Simulation summary

Formula, Symmetry, Case, Functional, Remark, Result, lab value
Al5As3InP3, "P3m1, No. 156", -1.5% uniaxial strain along [11-20], hybrid DFT (HSE06), -, theoretical Eg (direct) 1.964 eV; harmonic average of the effective mass of holes over crystal directions 0.316 m0; strain energy per atom 1.916 meV atom⁻¹; uniaxial stress (tension positive) -1.821 GPa, -
Cu4RuAl5, P4/mmm, -, DFT (r2SCAN), -, mean atomic volume 13 A^3/atom, -
Fe-Pd compound FePd7, "Fm-3m, No. 225", +2.25% biaxial strain in the (110) plane, DFT (r2SCAN), -, mean atomic volume 15 A^3/atom, -
copper tin oxide Cu6SnO8, "Fm-3m, No. 225", at 3 GPa, PBEsol+DMFT, -, maximum long-time d-shell magnetic moment in the paramagnetic phase 0.807 μB; largest instantaneous d-shell magnetic moment 0.925 μB, -
ordered Ta0.5Nb0.5As, "Imm2, No. 44", "+2.4% biaxial strain in the (001) plane, other dimensions held", DFT (r2SCAN), -, lowest optical-branch frequency at the BZ center (negative for an imaginary mode) 124.1 cm^-1, -
germanium tetrafluoride, "C2/c, No. 15", +2% biaxial strain in the (010) plane, DD-r2SCANH, -, theoretical bandgap 13.2 eV, -
C2H6Zn, "P2_1/c, No. 14", -, HSE06+D3, doubtful: two programs disagree under rVV10, mean atomic volume 10 A^3/atom, -
GeORb, "I4/mmm, No. 139", at 3 GPa, DFT (r2SCAN), -, density of states within about 0.2 eV of the Fermi energy 0.193 states/eV per atom, -
Ag-Cu-Pt compound Ag3Cu3Pt, "Cmcm, No. 63", +0.5% biaxial strain in the (100) plane, DFT (r2SCAN), -, a-axis length 3.939 Å; lattice constant b 26.13 Å; c-axis lattice parameter 3.975 Å; ρ_calc 11.52 g cm⁻³; avg. NN distance rNN 2.633 Å; shortest Cu–neighbor distance in the first coordination shell 2.470 Å, -
cobalt palladium germanide Co3Pd2Ge3, "P3m1, No. 156", -, optB88-vdW, -, density of states within about 0.2 eV of the Fermi energy 0.813 states/eV per atom; spin polarization near the Fermi level -13.63 %; max. atomic spin moment ms 1.075 μB, -
cesium indium bismuth hydride CsInBiH, "P3m1, No. 156", -, r2SCANh, doubtful, theoretical bandgap 0.6 eV, -
In2Ir2MgNiZr3, "Amm2, No. 38", -, hybrid DFT (HSE06), -, formation energy -0.7 eV atom⁻¹, -
Yb-Ni-In compound YbNiIn2, "Cmcm, No. 63", -1% uniaxial strain along [010], DFT (r2SCAN), -, a-axis length 4.294 Å; lattice constant b 10.18 Å; c-axis lattice parameter 7.548 Å; ρ_calc 9.286 g cm⁻³; avg. NN distance rNN 2.707 Å; shortest In–neighbor distance in the first coordination shell 2.655 Å, "YbNiIn2 (Cmcm): a = 4.307, b = 10.33, c = 7.581 Å (diffraction, on the paper's own axes)"
Ti-Nb-Ru compound Ti2Nb3Ru5, "P4/mmm, No. 123", at 10 GPa, SOGGA, -, theoretical bandgap 0.0 eV, -
Y-Zr-Pt compound YZrPt2, "P4/mmm, No. 123", -, PET-OMAD-S (machine-learned potential), -, lowest optical-branch frequency at the BZ center (negative for an imaginary mode) 65.01 cm^-1, -
yttrium nickel sulfide Y5NiS4, "I4/m, No. 87", -, DFT-PBEsol, -, elastic constant C33 192.3 GPa; elastic constant C44 35.91 GPa; νH 0.275; polycrystalline longitudinal elastic wave velocity vl 5.606 km s⁻¹; polycrystalline shear wave velocity 3.124 km s⁻¹; elastic Debye temperature θD 378.1 K, -
Cr-Pd-Pt-Ni compound CrPd2PtNi4, "P4/mmm, No. 123", -, DFT-PBEsol, not the ground state, mean atomic volume 12 A^3/atom, -
AsB3Sb2, "P3m1, No. 156", -, DFT (r2SCAN), -, harmonic average of the effective mass of holes over crystal directions 0.204 m0, -
Mn-Fe-Co-Pt compound MnFeCo3Pt3, "P4mm, No. 99", -, DFT (LDA), -, density of states within about 0.2 eV of the Fermi energy 1.257 states/eV per atom; spin polarization near the Fermi level 9.28 %; max. atomic spin moment ms 2.775 μB, -
IrRh6Cd, P4/mmm, -, DFT (LDA), doubtful: it includes the strain energy of another functional's geometry, formation energy 0.0 eV atom⁻¹, -
Ir3Fe3Cu2, Cmmm, "-3.6% biaxial strain in the (001) plane, other dimensions held", hybrid DFT (HSE06), doubtful, strain energy per atom 59.80 meV atom⁻¹; mean in-plane stress (negative in compression) -22.04 GPa, -
Y-Cu-Cd compound Y2Cu2Cd, "Immm, No. 71", on the lattice of La2Cu2Cd, DFT-PBEsol, -, avg. NN distance rNN 2.750 Å; avg. NN distance at the Y site (15 neighbors) 3.382 Å, -
A15 AuZr3, "Pm-3n, No. 223", -, EAM (force field), -, mean atomic volume 23 A^3/atom, volume = 20.64 Å³/atom (diffraction)
PbCdF4, P4/mmm, -, hybrid DFT (HSE06), -, electron effective mass 0.48 m0, -
chalcopyrite zinc germanium arsenide, -, at 2 GPa, vdW-DF-C09, -, mean atomic volume 23 A^3/atom, ZnGeAs2 (I-42d) at ambient pressure: volume = 22.40 Å³/atom (diffraction)
strontium copper zinc germanide SrCuZnGe2, "I-4m2, No. 119", -, hybrid DFT (HSE06), -, density of states within about 0.2 eV of the Fermi energy 0.179 states/eV per atom; polycrystalline shear modulus in the Voigt-Reuss-Hill approximation 49.71 GPa; polycrystalline Young's modulus (Hill) 119.9 GPa; elastic constant C11 136.7 GPa; elastic constant C12 24.67 GPa; elastic constant C13 39.62 GPa, -
Ti5Ga, Cmmm, -, optB86b-vdW, -, density of states within about 0.2 eV of the Fermi energy 1.254 states/eV per atom, -
tin lead oxide Sn3PbO8, "Pm, No. 6", -1% biaxial strain in the (001) plane, DFT (r2SCAN), -, mean atomic volume 12 A^3/atom, -
Co-Au-Sn compound Co2AuSn, "P4/mmm, No. 123", -, DFT-PBEsol, -, magnetic moment per atom 0.3 μB/atom, -
aluminum zinc nitride Al2ZnN, "Cmcm, No. 63", -, BEEF-vdW, -, theoretical bandgap 0.0 eV, -
B2PAs, I-42d, +0.8% uniaxial strain along [001], r2SCAN+rVV10, -, electron effective mass 0.29 m0, -
calcium molybdenum nitride CaMoN2, "Pmmn, No. 59", -, DFT-PBEsol, -, theoretical bandgap 0.0 eV, -